DFT results

Q: What does HSE06 hybrid DFT give for BeZn3Te4 [P-43m]?
A: The calculated largest energy gap near the Fermi level is 2.728 eV and the calculated energy gap between occupied and unoccupied states is 2.728 eV.

Task: estimate the r2SCAN meta-GGA result for alpha-iron disilicide(1 1 0) surface (5.7 Å slab).
Answer: WF 4.9 eV
Experimentally, FeSi2 (Cmce) has a work function of 4.7 eV (film, ultraviolet photoelectron spectroscopy).

Task: estimate the HSE06 hybrid DFT result for Pt7Ni2 [P-31m].
Answer: total magnetic moment per atom 0.6 μ_B/atom

Task: estimate the DFT (PBEsol) result for alpha-zirconium monosilicide(1 1 0) surface (6.6 Å slab).
Answer: WF 4.0 eV

Task: estimate the r2SCAN meta-GGA result for TiVGe(1 0 0) surface [Pnma] (9.9 Å slab).
Answer: average distance from each atom to its closest neighbor 2.507 Å, slab thickness between the outermost nuclei 8.551 Å and minimum nearest-neighbour distance 2.389 Å

Q: What does r2SCAN meta-GGA give for Ti_Hf in HfRuPdGa [I-4m2] (1/8 substitution)?
A: The lattice parameter a is 4.215 Å, the lattice parameter c is 6.949 Å, the mean dopant-site bond length (CN = 12) is 2.773 Å and the relative change in mean atomic volume is -1.002 %.

Task: estimate the r2SCAN-L result for the (001) surface of Pt2Pd8Sn [C2/m] (11.9 Å film).
Answer: calculated band gap 0.0 eV

Q: What does DFT (PBEsol) give for Cr_Ti in tetragonal perovskite lead(II) titanate (1/8 substitution)?
A: The total magnetization of the cell is 2 μB and the largest local spin magnetic moment μ_spin is 1.560 μB.

Q: What does WC give for Ir7Cu [Fm-3m]?
A: The DOS near E_F (about ±0.4 eV) is 1.199 states/eV per atom.

Task: estimate the DFT (PBEsol) result for Hf4NiSn(1 0 1) surface [P4/mcc] (6.3 Å slab).
Answer: DOS near E_F (about ±0.2 eV) 1.088 states/eV per atom

Task: estimate the r2SCAN+SOC result for CuInSn2(1 1 0) surface [P4/mmm] (4.5 Å slab) (remark: doubtful).
Answer: DOS near E_F (about ±0.2 eV) 0.551 states/eV per atom

Task: estimate the vdW-DF3-opt1 result for Te_Ge in rutile germanium(IV) oxide [P42/mnm] (1/8 substitution).
Answer: energy of substitution 4.5 eV

Task: estimate the HSE06 hybrid DFT result for SrHgPb(11-20) surface [P63mc] (10.0 Å slab).
Answer: calculated band gap 0.2 eV

Task: estimate the HISS result for hexagonal zirconium(II) oxide(10-10) surface (7.6 Å slab).
Answer: calculated band gap 0.0 eV

Q: What does r2SCAN+SOC give for skutterudite rhodium triphosphide?
A: The DOS near E_F (about ±0.4 eV) is 0.121 states/eV per atom.

Q: What does MS-PBEl give for Sc3Ru2PdIn3(10-10) surface [P-62m] (13.2 Å slab)?
A: The DOS near E_F (about ±0.2 eV) is 0.761 states/eV per atom.

Q: What does HSE06 hybrid DFT give for the (100) surface of KCuFCl2 [I4/mcm] (3.5 Å film) (remark: doubtful)?
A: The DOS near E_F (about ±0.2 eV) is 0.219 states/eV per atom.

Q: What does r2SCAN meta-GGA give for Br_O (site 1 of 4) in TaVO5 [Pnma] (1/20 substitution)?
A: The lattice parameter a is 11.91 Å, the cell length b is 5.654 Å, the lattice parameter c is 7.085 Å, the mean dopant-site bond length (CN = 2) is 2.659 Å and the relative change in mean atomic volume is 3.390 %.

Task: estimate the BEEF-vdW result for Fe2Co8Ni5Pd [Cm] (remark: doubtful: it includes the strain energy of another functional's geometry).
Answer: energy relative to the composition-weighted average of FeCo4Pd3 and FeCo4Ni3 in their Pm forms 5.571 meV/atom

Q: What does HSE06 hybrid DFT give for NbNi2Al5 [C2/m]?
A: The DOS near E_F (about ±0.4 eV) is 0.221 states/eV per atom.

Q: What does r2SCAN meta-GGA give for Ir_Ta in M-type gadolinium orthotantalate (1/4 substitution)?
A: The total magnetization of the cell is 30 μB and the largest local spin magnetic moment μ_spin is 6.940 μB.

Q: What does DFT (PBEsol) give for a neutral F interstitial in Ag2HgSe2 [C2/m] (35-atom cell, from the pure elements)?
A: The energy of formation is -1.6 eV.

Q: What does DFT (PBEsol) give for ZrNi3Ge2(10-10) surface [P63/mmc] (10.3 Å slab)?
A: The WF is 4.7 eV.

Q: What does MACE-MPA-0 (machine-learned potential) give for Ni substituting for Co in V6MnCo [P4/mmm] (1 in 4)?
A: The energy of substitution is 0.3 eV.